* In2Ga4Te5Se (Cm): rVV10 lowest optical-branch frequency at the BZ center (negative for an imaginary mode) 34.89 1/cm
* Ti$_7$PtC$_5$ (Cm, monoclinic), dopants on mutually distant sites: PBEsol DOS within ~0.4 eV of E$_F$ 0.538 states/eV per atom, defect pairing energy (negative when pairing is favourable) 1.009 eV
* MgPbF$_6$ (R$\bar{3}$, rhombohedral): AM05 calculated widest DOS gap near the Fermi level E$_F$ 4.825 eV, calculated E$_{LUMO}$ − E$_{HOMO}$ 3.343 eV
* Cu$_7$Ge (Fm$\bar{3}$m, cubic): LDA (VWN) (remark: doubtful) DOS within ~0.4 eV of E$_F$ 0.312 states/eV per atom
* SrMg$_4$(110) surface (I4/m, tetragonal), 5.1 Å thick: PBEsol DOS within ~0.2 eV of E$_F$ 0.673 states/eV per atom
* Ba$_2$ZrSnO$_6$ (I4/mmm, tetragonal), S replacing O, 1/18 substitution: r²SCAN+D3(BJ) substitutional energy 3.78 eV
* FeRh$_2$Al$_3$(110) surface (P4/mmm, tetragonal), 4.1 Å thick: PBEsol+DMFT calculated bandgap energy 0.00 eV
* Ti$_2$TaNbRu$_2$Al$_{10}$ (I4/mmm, tetragonal): PBEsol DOS within ~0.4 eV of E$_F$ 0.644 states/eV per atom, enthalpy of mixing ΔH$_{mix}$ from the P4/mmm end members TiTaRuAl$_5$ and TiNbRuAl$_5$ -0.221 meV atom⁻¹
* C15 NbCo2 (Fd-3m): MGGAC DOS within ~0.4 eV of E$_F$ 1.399 states/eV per atom
* RhCu$_5$ (R32, rhombohedral), neutral Cu vacancy defect (next to 9 Cu and 3 Rh), 24-atom supercell, Cu-rich conditions: PBEsol defect formation energy 1.50 eV
* TaV2N (C2/m), (001) surface, 11.2 Å film: r2SCAN (remark: doubtful) DOS within ~0.2 eV of E$_F$ 0.605 states/eV per atom, spin polarization near the Fermi level -4.29 %, highest spin magnetic moment among all atomic sites 2.190 Bohr magnetons
* ZrSc$_3$Ir$_6$In$_4$ (Pm, monoclinic): PBEsol E$_f$ -0.58 eV/atom
* TaW$_2$MoSi$_8$ (C2/m, monoclinic), neutral interstitial C, calculated in a cell of 36 atoms: r2SCAN DOS within ~0.4 eV of E$_F$ 0.203 states/eV per atom
* Sr2Pd2Zn3 (C2/m), neutral B interstitial, 28-atom cell, from the pure elements: r2SCAN defect formation energy 1.69 eV
* NiAs-type palladium monotelluride(10$\bar{1}$0) surface, 3.6 Å thick: r²SCAN+rVV10 (remark: doubtful: it includes the strain energy of another functional's geometry) specific surface energy 0.54 J/m^2
* MgAu$_2$ZnAl (P3m1, trigonal), neutral Al on the Mg site, calculated in a cell of 30 atoms: r²SCAN-L DOS within ~0.4 eV of E$_F$ 0.253 states/eV per atom
* Pb$_2$CdSnSe$_4$ (R3m, rhombohedral): revTPSS calculated E$_g$ (direct) 0.329 eV
* Pd5HgP (P4/mmm), Zn substituting for Hg, 1 in 4: LDA (remark: doubtful: it includes the strain energy of another functional's geometry) substitutional energy -0.37 eV
* PtTa$_2$S$_6$ (C2/m, monoclinic), isolated sheet, N = 2 layers: r2SCAN E$_{vac}$ − E$_F$ 5.65 eV
* AgSn$_2$InTe$_4$ (P2/m, monoclinic), neutral Sn on the Te site (next to 1 Ag, 2 In and 3 Sn), calculated in a cell of 32 atoms: r2SCAN average nearest-neighbor outward relaxation at the defect site -0.073 angstrom, largest displacement magnitude among host-lattice atoms 0.152 angstrom
* Ti$_4$InC$_2$P (P$\bar{6}$m2, hexagonal): PBEsol elastic stiffness c33 295.8 GPa, elastic stiffness c44 117.9 GPa, ν$_H$ 0.221, polycrystalline longitudinal elastic wave velocity v$_l$ 7.404 km s⁻¹, polycrystalline shear wave velocity 4.429 km s⁻¹, θ$_D$^el 613.2 K
* TaVMn$_2$Ir$_2$Al$_2$ (P$\bar{4}$m2, tetragonal): r²SCAN+rVV10 DOS within ~0.4 eV of E$_F$ 0.160 states/eV per atom
* Sc$_2$ZrN$_3$ (P$\bar{3}$m1, trigonal), Ti replacing Zr, 1/4 substitution: PET-MAD-S 1.6 (machine-learned potential) substitutional energy 0.22 eV
* CaLaAl$_2$Si$_2$ (P$\bar{3}$m1, trigonal), Hf replacing Ca, 1/4 substitution: r²SCAN+D3(BJ) substitutional energy 0.73 eV
* chalcopyrite AgGaS2 (I-42d), Au substituting for Ag, 1 in 8: HSE06 (remark: doubtful: it includes the strain energy of another functional's geometry) substitutional energy 0.75 eV
* HgZnO$_2$(11$\bar{2}$0) surface (R$\bar{3}$m, rhombohedral), 8.0 Å thick: r2SCAN specific surface energy 0.54 J/m^2
* Bi3As5Se12 (Pm): HSE06 E$_f$ -0.18 eV/atom
* Ti$_8$Ir$_2$Ga(110) surface (C2/m, monoclinic), 8.2 Å thick: r²SCAN-L E$_{vac}$ − E$_F$ 3.41 eV
* Pd2OCl2 (I41/amd), neutral Pd vacancy, 30-atom cell: r2SCAN calculated widest DOS gap near the Fermi level E$_F$ 0.574 eV, calculated E$_{LUMO}$ − E$_{HOMO}$ 0.000 eV
* NaBa$_3$NbO$_6$ (R$\bar{3}$c, rhombohedral), neutral Ba self-interstitial, relative to the pure elements, supercell of 44 atoms: WC (remark: doubtful: it includes the strain energy of another functional's geometry) defect formation energy 3.53 eV
* chalcopyrite magnesium silicon phosphide: MN12-SX calculated widest DOS gap near the Fermi level E$_F$ 2.035 eV, calculated E$_{LUMO}$ − E$_{HOMO}$ 2.035 eV; vs lab value: band gap 2.2 eV
* Nb$_5$V(110) surface (C2/m, monoclinic), 9.2 Å thick: r2SCAN DOS within ~0.2 eV of E$_F$ 1.317 states/eV per atom